DFT results

[the study of a defect in HSE06 (with r2SCAN's lattice and size correction)] trirutile magnesium tantalate, substitutional vanadium impurity at the magnesium site: donor level below the CBM (HSE06) = 1.09 eV, HSE06-calculated depth ΔE of the deepest defect level from the closer of Ec and Ev = 1.74 eV
[r2SCAN+rVV10] Cs₃La₃HgCd₂Se₉ in Cmcm, no. 63, neutral vacant selenium site, Se-rich growth conditions: formation enthalpy = 1.98 eV
[r2SCAN+rVV10] ordered Bi₂Te₁.₅Se₁.₅ in Cm, no. 8: theoretical density = 7.53 g/cc, energy above the lowest-energy combination of other phases = 1 meV/atom, energy of cohesion = 2.95 eV/atom
[HSE06] Hf₃SnO₈ in P1̄, no. 2: volume per atom = 11.6 Å^3/atom
[PBEsol] Nb6PtCu in Pm-3: compression modulus = 205 GPa
[r2SCAN] Ba₂CaTeO₆ in Fm3̄m, no. 225, (110) face: surface energy σ = 1.24 J/m^2
[r2SCAN+rVV10] GeAsSe in Pnna, no. 52, (001) face: surface energy σ = 0.15 J/m^2
[HSE06] Lu₂CdS₄ in Fd3̄m, no. 227: calculated smallest valence-to-conduction band separation at the same k-point = 2.15 eV, calculated band-gap energy (incl. SOC) = 2.10 eV [lab value: band gap = 2.5 eV (powder, 300 K, optical)]
[r2SCAN with the RPA's correction] Zr₅BN₄ in I4/m, no. 87, neutral vacant nitrogen site: energy to create a vacancy of the most electronegative constituent (RPA-corrected) = 3.48 eV
[r2SCAN] Th2Zr3Si4 in P21/c: total magnetic moment per atom = 0.00 μ_B/atom
[r2SCAN] CdInSbTe in Pmm2: total magnetic moment per atom = 0.00 μ_B/atom
[HSEsol] Cs₇RaHg₄Ge₄Te₁₆ in F222, no. 22: calculated Eg = 0.00 eV